{"formula": "α-NaN3", "xc": "r2SCAN meta-GGA", "calculated Eg^dir [eV]": 4.902}
{"formula": "SnGeO4", "sg": "Cmmm, #65", "xc": "PET-OMat-S (machine-learned potential)", "Tr(κL)/3 at 300 K [W m-1 K-1]": 24.23, "directionally averaged lattice thermal conductivity at 300 K without isotope scattering [W m-1 K-1]": 25.04}
{"formula": "CaPd2As2", "sg": "I4/mmm", "xc": "TPSS", "calculated energy band gap [eV]": 0.00, "measured": "band gap 0 eV (a metal, no gap)"}
{"formula": "ZB InAs", "xc": "DFT (PBEsol)", "average volume per atom [Å^3/atom]": 28.2, "measured": "volume 27.79 Å³/atom (diffraction)"}
{"formula": "Ta-Ag-Al compound Ta2AgAl5", "sg": "P4/mmm, #123", "xc": "EAM (force field)", "elastic stiffness coefficient c11 [GPa]": 115.2, "elastic stiffness coefficient c12 [GPa]": 164.0, "elastic stiffness coefficient c13 [GPa]": 91.41, "elastic stiffness coefficient c33 [GPa]": 100.8, "elastic stiffness coefficient c44 [GPa]": 34.40}
{"formula": "L21 ZrNi2In", "xc": "PET-OMAD-S (machine-learned potential)", "G_VRH [GPa]": 54.71, "Young's modulus (Voigt–Reuss–Hill average) [GPa]": 145.7, "elastic stiffness coefficient c11 [GPa]": 191.2, "elastic stiffness coefficient c12 [GPa]": 120.2, "elastic stiffness coefficient c44 [GPa]": 73.14, "Poisson's ratio (Voigt–Reuss–Hill average)": 0.331}
{"formula": "Cd2SSe", "sg": "P-4m2, #115", "case": "uniaxial strain ∥ [001]: +2%", "xc": "AM05", "directionally averaged hole effective mass (harmonic mean) [m0]": 0.199, "E_strained − E_unstrained [meV atom⁻¹]": 0.706, "σ_uniaxial (tensile > 0) [GPa]": 0.542}
{"formula": "W", "sg": "Im-3m", "case": "-1% biaxial strain in the (111) plane", "xc": "DFT (PBEsol)", "intrinsic resistivity at 300 K [μΩ-cm]": 5.0, "measured": "unstrained W (bcc, Im-3m): resistivity 5.49 μΩ cm (293 K)"}
{"formula": "Hg2SeS", "sg": "P-4m2", "xc": "DFT (PBEsol)", "transverse sound velocity vt of the polycrystalline aggregate [km/s]": 1.359, "Debye temperature from elastic constants [K]": 151.8}
{"formula": "antiperovskite Ca3NGe", "xc": "DFT (PBEsol)", "bulk modulus B [GPa]": 60}
{"formula": "Ir-Cu compound IrCu", "sg": "P-6m2, #187", "xc": "PET-MAD-S 1.6 (machine-learned potential)", "bulk modulus B [GPa]": 222}
{"formula": "antifluorite Rb2S", "sg": "Fm-3m", "xc": "DFT (PBE)", "average volume per atom [Å^3/atom]": 40.3, "measured": "volume 37.31 Å³/atom (diffraction)"}
{"formula": "Cs2NaBiCl6 (cesium sodium bismuth chloride)", "sg": "Fm-3m, #225", "xc": "DFT (PBEsol)", "remark": "without LO-TO splitting", "top zone-centre optical mode [cm^-1]": 276, "measured": "Cs2NaBiCl6 (Fm-3m): highest zone-centre phonon 286 cm⁻¹ (film, Raman)"}
{"formula": "ScAuGe (scandium gold germanide)", "sg": "P6_3mc, #186", "xc": "r2SCAN meta-GGA", "E_form [eV/atom]": -0.80}
{"formula": "Zn2SSe", "sg": "P-4m2, #115", "case": "(001) in-plane biaxial strain of -2%", "xc": "DFT (PBE)", "calculated energy band gap [eV]": 1.57}
{"formula": "Ni-Cu compound NiCu3", "sg": "P4/mmm, #123", "xc": "WC", "DOS near EF (about ±0.2 eV) [states/eV per atom]": 0.556, "average Fermi velocity [10⁵ m/s]": 5.033}
{"formula": "CsInSe2 (cesium indium selenide)", "sg": "I4/mcm, #140", "xc": "DFT (PBEsol)", "conduction-band effective mass [m0]": 0.22}
{"formula": "Mg2HgSSe2", "sg": "I-4m2, #119", "xc": "PBEsol+D3", "conduction-band effective mass [m0]": 0.14}
{"formula": "B2 YZn", "sg": "Pm-3m, #221", "case": "uniaxial strain ∥ [001]: -1.5%", "xc": "DFT-LDA", "average volume per atom [Å^3/atom]": 20.8, "measured": "unstrained YZn (Pm-3m): volume 22.90 Å³/atom (diffraction)"}
{"formula": "HfZrAlN3 (hafnium zirconium aluminum nitride)", "sg": "I4mm, #107", "xc": "PET-OMAD-S (machine-learned potential)", "average volume per atom [Å^3/atom]": 10.7}
{"formula": "HgZn2SSe2", "sg": "I-4m2, #119", "xc": "HSE06@PBE", "calculated energy band gap [eV]": 1.41}
{"formula": "WC-type TaN", "xc": "PET-MAD-S 1.6 (machine-learned potential)", "average volume per atom [Å^3/atom]": 10.7, "measured": "volume 10.78 Å³/atom (diffraction)"}
{"formula": "3R-CuAlO2", "xc": "PET-OMAD-S (machine-learned potential)", "elastic stiffness coefficient c44 [GPa]": 33.41, "Poisson's ratio (Voigt–Reuss–Hill average)": 0.313, "polycrystalline longitudinal sound velocity [km/s]": 7.415, "transverse sound velocity vt of the polycrystalline aggregate [km/s]": 3.866, "Debye temperature from elastic constants [K]": 599.4}
{"formula": "Al2PSb", "sg": "P-4m2", "xc": "PET-OMat-S (machine-learned potential)", "average volume per atom [Å^3/atom]": 25.2}